{"formula": "Tm2GeAt2", "sg": "P-3m1", "xc": "r2SCAN+rVV10", "mean electron mass [electron masses]": 0.34}
{"formula": "La2Ir3PdAl4", "sg": "P-4m2", "xc": "DFT (r2SCAN)", "permittivity at 633 nm (ε1)": 0.03, "permittivity at 633 nm (ε2)": 17}
{"formula": "CsKTiS3", "sg": "C2/c", "xc": "r2SCAN+rVV10", "hole mass (at 15° from c) [m_e]": 0.60, "hole mass (at 15° from the normal to the bc plane) [m_e]": 1.2}
{"formula": "ScNi6Ge6", "sg": "Immm", "xc": "DFT (r2SCAN)", "volume [Å³ per atom]": 13.2, "lab value": "ScNi6Ge6 (P6/mmm): volume = 13.41 Å³/atom (diffraction)"}
{"formula": "TiTaZn4", "sg": "Pmmm", "xc": "DFT (r2SCAN)", "electrons per atom (filled shells, Ti 3d)": 3.2, "band centre from the Fermi level (filled shells, Ti 3d) [eV]": -1.45, "electrons per atom (filled shells, Ta 5d)": 4.7, "band centre from the Fermi level (filled shells, Ta 5d) [eV]": -2.16, "electrons per atom (filled shells, Zn 3d)": 9.9, "band centre from the Fermi level (filled shells, Zn 3d) [eV]": -7.46}
{"formula": "Ti3RuSe6", "sg": "R-3", "xc": "DFT (r2SCAN)", "field gradient Vzz (Ru) [×10²¹ V/m²]": 1.51, "field gradient's asymmetry (Ru)": 0.00, "quadrupole coupling size (Ru) [MHz]": 16.8, "highest NQR line (Ru) [MHz]": 5.05, "field gradient Vzz (Se) [×10²¹ V/m²]": 9.69, "field gradient's asymmetry (Se)": 0.29}
{"formula": "Ca6Pd2Ga", "sg": "Immm", "xc": "DFT (r2SCAN)", "mean Bader charge (Ca) [e]": 1.18, "mean Bader charge (Pd) [e]": -2.23, "mean Bader charge (Ga) [e]": -2.32}
{"formula": "LaZn3Sb3", "sg": "P63/mmc", "xc": "r2SCAN+rVV10 shifted to the HSE06 gap", "refractive index at 589 nm (across c)": 5.08, "refractive index at 589 nm (along c)": 4.42}